Calculated properties

As measured, bulk SrBiO2Cl (Cmcm) has a band gap of 3.5 eV (powder). Within r2SCAN, the (010) surface of SrBiO2Cl (space group P2_1/m) (6.3 Å slab) is found to have a calculated Eg of 3.7 eV.
In the lab, bulk MgSiO3 (enstatite, Pbca) shows a band gap of 8.8 eV (300 K, normal-incidence specular reflectance). The (110) surface of MgSiO3 post-perovskite (space group Cmcm) (7.7 Å film) was studied in HSE06, where its calculated Eg equals 4.5 eV.
The (100) surface of Cu2ZrS3 (copper zirconium sulfide) (space group C2/m) (9.1 Å slab) was studied in r2SCAN, where its calculated Eg equals 1.1 eV.
The (10-10) surface of Pd3AgCu2 (space group P-3m1) (4.7 Å film) was studied in HSE06, where its calculated Eg equals 0.0 eV.